Calculated properties

With rev-vdW-DF2, we obtain for Au2SrSnCl6 [R-3] a cell volume per atom of 29.0 Å³ per atom.

With r2SCAN+SOC, we obtain for the La-Sc-Pt-Zn compound LaScPt₂Zn [No. 119] a cell volume per atom of 20.8 Å³ per atom.

With HSE06+D3, we obtain for HfRuI₆ (hafnium ruthenium iodide) [No. 162] an a-axis length of 7.359 Å, a c of 6.471 Å, a density of 5.696 g/cm^3, an average nearest-neighbour interatomic distance of 2.726 Å, a shortest Ru–neighbor distance in the first coordination shell of 2.714 Å and a maximum distance from Ru to its first-shell neighbors of 2.714 Å.

Calculations on LaRhSiN [P4/nmm] with optB88-vdW yield a theoretical band gap Eg of 0.00 eV.

Calculations on Rh₅Sb₃ (rhodium antimonide) [No. 65] with hybrid DFT (HSE06) yield a lowest ω_opt(Γ) (< 0 if imaginary) of -76.41 1/cm.

With HISS, we obtain for Cd₄SnSe₅ (cadmium tin selenide) [No. 139] (uniaxially strained by +2% along [110]) an electronic density of states near the Fermi level (within about 0.2 eV) of 0.076 states/eV per atom, an E_strain of 2.818 meV per atom and a uniaxial stress σ (positive in tension) of 1.833 GPa.

With hybrid DFT (HSE06), we obtain for RuGe2 [C2/m] (-1% uniaxial strain along [100]) a cell volume per atom of 15.2 Å³ per atom.

With DFT (r2SCAN), we obtain for CaAl₂Te₄ (calcium aluminum telluride) [No. 125] ((001) plane strained biaxially by +1%) a cell volume per atom of 32.5 Å³ per atom.

Calculations on the Sr-Pt-Cu compound SrPtCu₄ [No. 187] with DFT (r2SCAN) yield a ρ(300 K) of 9.9 μΩ cm.

Calculations on Mg₄TeO₇ [No. 146] with DFT (PBEsol) yield a frequency of the highest optical mode at Γ in the computed cell of 796.4 1/cm.

With DFT (PBEsol), we obtain for KBa₂InBr₆ (potassium barium indium bromide) [No. 146] a me* of 1.31 m₀.

Calculations on V2GaC [R-3m] with DFT (r2SCAN) yield an in-plane ρ0 × λ (⊥ c) of 12.09 10⁻¹⁶ Ω m² and an out-of-plane (c-axis) ρλ product of 11.82 10⁻¹⁶ Ω m².

Calculations on Ni₂YGeP [No. 107] with DFT (PBEsol) yield a formation energy of -0.96 eV atom⁻¹.

Calculations on MoVSe₄ (molybdenum vanadium selenide) [No. 187] with rVV10 yield a highest spin magnetic moment among all atomic sites of 0.932 Bohr magnetons.

Calculations on AuPbSb (gold lead antimonide) [No. 216] with AM05 yield a cell volume per atom of 26.6 Å³ per atom.

With DFT (PBEsol), we obtain for Cs₃CuF₆ (cesium copper fluoride) [No. 2] (pressure: 4 GPa) a cell volume per atom of 18.3 Å³ per atom.

With r2SCAN+rVV10, we obtain for Sr₂MnWO₆ (strontium manganese tungsten oxide) [No. 87] (remark: not the ground state) a highest spin magnetic moment among all atomic sites of 4.296 Bohr magnetons. As measured, Sr2MnWO6 (P21/c) has an ordered moment of 4.54 μB (for Mn, 2.4 K, neutron powder diffraction).

With PET-OMAD-S (machine-learned potential), we obtain for α-cadmium sulphate [No. 31] (pressure: 2 GPa) a cell volume per atom of 11.9 Å³ per atom. In experiments on CdSO4 (Pmn21) at ambient pressure, the volume is 12.12 Å³/atom (diffraction).

Calculations on AlGaAsSb [No. 26] ((100) plane strained biaxially by +0.5%) with hybrid DFT (HSE06) yield a maximum distance from Sb to its first-shell neighbors of 2.661 Å and a strain along the (100) plane normal of -0.281 %.

Calculations on Al₆PAs₅ [No. 21] with DFT (PBEsol) yield a cell volume per atom of 22.5 Å³ per atom.

Calculations on the Sr-Mg-Zn compound SrMg₂Zn₂ [No. 139] with MS-B86bl yield a cell volume per atom of 24.7 Å³ per atom.

With r2SCAN+D3(BJ)-ATM, we obtain for Mg₂Cd₂ZnS₅ (magnesium cadmium zinc sulfide) [No. 8] a hole effective mass mh* harmonically averaged over directions of 0.563 m₀.

With SevenNet-l3i5 (machine-learned potential), we obtain for MoWS₂Se₂ [No. 187] (remark: doubtful: it includes the strain energy of another functional's geometry) a formation energy of -0.74 eV atom⁻¹.

With TPSS, we obtain for Ca2AgSn [Fm-3m] an electronic density of states near the Fermi level (within about 0.2 eV) of 0.430 states/eV per atom and a mean Fermi speed of 5.825 10⁵ m/s.